{"compound": "As2Ba2CuLi", "space_group": "Amm2", "system": "periodic 2/2 multilayer", "method": "DFT (r2SCAN)", "mass density [g/cm^3]": 4.496, "mean nearest-neighbour (NN) spacing [Å]": 2.657, "lattice constant a [Å]": 9.830, "b lattice parameter [Å]": 4.890, "lattice parameter c [Å]": 15.21, "average bond length from Cu to its 4 closest atoms [Å]": 2.367}
{"compound": "Br2ClCsSn", "space_group": "Amm2", "method": "DFT (PBEsol)", "mass density [g/cm^3]": 4.067, "mean nearest-neighbour (NN) spacing [Å]": 3.045, "lattice constant a [Å]": 5.482, "b lattice parameter [Å]": 8.158, "lattice parameter c [Å]": 8.159, "average bond length from Sn to its 3 closest atoms [Å]": 2.788}
{"compound": "PdSeTe", "space_group": "P-3m1", "system": "periodic 4/4 multilayer", "method": "r2SCAN+D3(BJ)", "mass density [g/cm^3]": 7.860, "mean nearest-neighbour (NN) spacing [Å]": 2.612, "lattice constant a [Å]": 3.908, "lattice parameter c [Å]": 20.00, "average bond length from Te to its 3 closest atoms [Å]": 2.667, "average bond length from Se to its 3 closest atoms [Å]": 2.569}
{"compound": "AuMnS2", "space_group": "P2/c", "method": "DFT (PBEsol)", "mass density [g/cm^3]": 8.028, "mean nearest-neighbour (NN) spacing [Å]": 2.282, "lattice constant a [Å]": 7.078, "b lattice parameter [Å]": 3.252, "lattice parameter c [Å]": 5.729, "lattice parameter β (conventional cell) [deg]": 97.54}
{"compound": "NbNi2", "space_group": "Fd-3m", "method": "DFT (PBEsol)", "mass density [g/cm^3]": 9.283, "mean nearest-neighbour (NN) spacing [Å]": 2.506, "lattice constant a [Å]": 6.701, "average bond length from Ni to its 6 closest atoms [Å]": 2.369}
{"compound": "BrCeCsI5K", "space_group": "Cm", "system": "periodic 2/2 multilayer", "method": "DFT (r2SCAN)", "mass density [g/cm^3]": 4.121, "mean nearest-neighbour (NN) spacing [Å]": 3.098, "lattice constant a [Å]": 14.38, "b lattice parameter [Å]": 8.335, "lattice parameter c [Å]": 14.01, "lattice parameter β (conventional cell) [deg]": 99.69}
{"compound": "Cu2InSe4Tl", "space_group": "I-4", "system": "periodic 1/1 multilayer", "method": "DFT (r2SCAN)", "mass density [g/cm^3]": 6.290, "mean nearest-neighbour (NN) spacing [Å]": 2.479, "lattice constant a [Å]": 5.847, "lattice parameter c [Å]": 11.77, "average bond length from In to its 4 closest atoms [Å]": 2.628, "average bond length from Tl to its 4 closest atoms [Å]": 2.715}
{"compound": "Y2Ag2SiGe", "space_group": "P-3m1", "system": "2 + 2 superlattice", "method": "DFT (r2SCAN)", "mass density [g/cm^3]": 6.518, "mean nearest-neighbour (NN) spacing [Å]": 2.743, "lattice constant a [Å]": 4.398, "lattice parameter c [Å]": 15.04, "average bond length from Si to its 3 closest atoms [Å]": 2.539, "average bond length from Ge to its 3 closest atoms [Å]": 2.539}
{"compound": "Sn2CdGeSeSTe2", "space_group": "Pm", "system": "1 + 1 superlattice", "method": "r2SCAN+rVV10", "mass density [g/cm^3]": 5.946, "mean nearest-neighbour (NN) spacing [Å]": 2.769, "lattice constant a [Å]": 4.337, "b lattice parameter [Å]": 4.173, "lattice parameter c [Å]": 12.18, "lattice parameter β (conventional cell) [deg]": 92.82}
{"compound": "YBiO4", "space_group": "C2/c", "method": "hybrid DFT (HSE06)", "mass density [g/cm^3]": 7.660, "mean nearest-neighbour (NN) spacing [Å]": 2.061, "lattice constant a [Å]": 7.269, "b lattice parameter [Å]": 11.13, "lattice parameter c [Å]": 5.227, "lattice parameter β (conventional cell) [deg]": 132.1}
{"compound": "SeZr", "space_group": "Cmcm", "method": "DFT (r2SCAN)", "mass density [g/cm^3]": 7.073, "mean nearest-neighbour (NN) spacing [Å]": 2.755, "lattice constant a [Å]": 3.521, "b lattice parameter [Å]": 6.109, "lattice parameter c [Å]": 7.430, "average bond length from Se to its 6 closest atoms [Å]": 2.755}
{"compound": "Al6FeLa2Ru", "space_group": "P4/mmm", "system": "periodic 2/2 multilayer", "method": "DFT (r2SCAN)", "mass density [g/cm^3]": 4.963, "mean nearest-neighbour (NN) spacing [Å]": 2.497, "lattice constant a [Å]": 4.641, "lattice parameter c [Å]": 18.53, "average bond length from Ru to its 6 closest atoms [Å]": 2.340, "average bond length from Fe to its 6 closest atoms [Å]": 2.299}
{"compound": "ordered MgPtAl0.5Ga0.5", "space_group": "P-3m1", "system": "periodic 2/2 multilayer", "method": "DFT (r2SCAN)", "mass density [g/cm^3]": 9.262, "mean nearest-neighbour (NN) spacing [Å]": 2.649, "lattice constant a [Å]": 4.390, "lattice parameter c [Å]": 11.51, "average bond length from Ga to its 3 closest atoms [Å]": 2.535, "average bond length from Al to its 3 closest atoms [Å]": 2.536}
{"compound": "RhSiS", "space_group": "P21/c", "method": "DFT (r2SCAN)", "mass density [g/cm^3]": 5.795, "mean nearest-neighbour (NN) spacing [Å]": 2.298, "lattice constant a [Å]": 5.786, "b lattice parameter [Å]": 5.865, "lattice parameter c [Å]": 5.849, "lattice parameter β (conventional cell) [deg]": 109.7}
{"compound": "AgCdP2Sc", "space_group": "P3m1", "method": "hybrid DFT (HSE06)", "mass density [g/cm^3]": 5.606, "mean nearest-neighbour (NN) spacing [Å]": 2.608, "lattice constant a [Å]": 4.084, "lattice parameter c [Å]": 6.710, "average bond length from Sc to its 6 closest atoms [Å]": 2.751}
{"compound": "SrRh2B2", "space_group": "Fddd", "method": "DFT (r2SCAN)", "mass density [g/cm^3]": 6.923, "mean nearest-neighbour (NN) spacing [Å]": 2.298, "lattice constant a [Å]": 6.039, "b lattice parameter [Å]": 9.405, "lattice parameter c [Å]": 10.64, "average bond length from Rh to its 4 closest atoms [Å]": 2.119, "measured": "a = 10.672 Å (on the paper's own axes)"}